First-principles data

formula & symmetry & case & observed & method & remark & computed band gap E$_g$ [eV] \\
\hline
Ca2MgPt2 & Immm & (100) surface, 8.6 Å film & - & r2SCAN & - & 0.00 \\
Nb$_2$CoAl$_3$ & P6$_3$/mmc, hexagonal & - & - & r2SCAN & - & 0.00 \\
CaRhZn & Pnma, orthorhombic & (010) face, 8.7 Å thick layer & - & r²SCAN+SOC & - & 0.00 \\
KGdS$_2$ & R$\bar{3}$m, rhombohedral & - & KGdS2 (R-3m): band gap = 3.76 eV (doped, band edge in photoluminescence excitation) & PBEsol+SOC & - & 1.59 \\
ordered Hg$_{0.25}$Zn$_{0.75}$S$_{0.25}$Te$_{0.75}$ & P3m1, trigonal & (11$\bar{2}$0) face, 6.4 Å thick layer & - & BEEF-vdW & - & 1.64 \\
BaCaZnAs$_2$ & Cmc2$_1$, orthorhombic & - & - & HSEsol & - & 1.00 \\
Y$_3$AlInN$_5$ & Imm2, orthorhombic & - & - & HSE06 & - & 1.99 \\
CaSc4Ga5 & P4/mmm & (110) surface, 7.1 Å film & - & r²SCAN+D3(BJ) & - & 0.00 \\
Fe4Ni5 & - & (100) film, about 11 Å thick ({110} on the underlying cubic axes), with Co for the outermost Fe & - & HSE06 & - & 0.00 \\
BaAg2Te2 & Pnma & (010) surface, 9.2 Å film & - & HSE06 & - & 1.87 \\
YCsSe$_2$ & R$\bar{3}$m, rhombohedral & - & - & M08-SO & - & 4.41 \\
NbVMo$_2$ & Fm$\bar{3}$m, cubic & (110) face, 6.6 Å thick layer & - & HSE06 & - & 0.00 \\
Al$_2$NP & Cm, monoclinic & (010) face, 6.9 Å thick layer & - & LDA & - & 1.71 \\
ordered SnS$_{0.25}$Se$_{1.75}$ & Cm, monoclinic & 2D sheet, 1L & - & HSE03 & - & 1.32 \\
Mg$_2$Rh & P$\bar{6}$2m, hexagonal & (10$\bar{1}$0) face, 6.5 Å thick layer & - & HSE06 & - & 0.00 \\
YScAlInN$_4$ & Cm, monoclinic & - & - & PBE0 & - & 3.13 \\
LaCoAs$_2$ & P4/nmm, tetragonal & - & - & HSE06 & - & 0.00 \\
ordered In$_{0.25}$Al$_{0.75}$P$_{0.25}$As$_{0.75}$ & P3m1, trigonal & (11$\bar{2}$0) face, 6.1 Å thick layer & - & N12 & - & 1.00 \\
CaLaYAg & P4mm, tetragonal & (110) face, 5.1 Å thick layer & - & HSE06 & - & 0.00 \\
Rb$_2$KAt$_3$ & P$\bar{3}$m1, trigonal & (11$\bar{2}$0) face, 5.2 Å thick layer & - & rev-vdW-DF2 & - & 2.94 \\
Sr$_2$Ir & Fm$\bar{3}$m, cubic & (110) face, 12.6 Å thick layer & - & r2SCAN & - & 0.00 \\
ZrTiB & Cm, monoclinic & - & - & HISS & - & 0.00 \\
Ta$_7$Cr$_6$ & R$\bar{3}$m, rhombohedral & (10$\bar{1}$1) face, 8.4 Å thick layer & - & HSEsol & - & 0.00 \\
CdInSbS & R3m, rhombohedral & (11$\bar{2}$0) face, 6.6 Å thick layer & - & LDA & - & 1.07 \\
LaZrTe$_3$ & C2/m, monoclinic & (001) face, 9.4 Å thick layer & - & HSE06 & - & 0.00 \\
MoBiF$_6$ & R$\bar{3}$, rhombohedral & - & - & HISS & - & 4.46 \\
CrFe$_2$Ni$_5$ & I4/mmm, tetragonal & - & - & r2SCAN & doubtful: it relaxed to a cell whose proportions differ from the given one's by over 8% & 0.00 \\
Ru$_3$Al$_2$B$_2$ & Cmmm, orthorhombic & (100) face, 7.6 Å thick layer & - & HSE06 & - & 0.00 \\
MgAgCl$_3$ & R$\bar{3}$, rhombohedral & (11$\bar{2}$0) face, 13.0 Å thick layer & - & PBEsol & - & 2.85 \\
MgNi2Al & P4/mmm & (110) surface, 8.1 Å film & - & HSE06 & - & 0.00 \\
LiSn3BiTe5 & R3m & (11-20) surface, 8.8 Å film & - & N12 & - & 0.71 \\
Au$_6$AgIn$_3$ & P2$_1$/m, monoclinic & (001) face, 10.1 Å thick layer & - & r2SCAN & - & 0.00 \\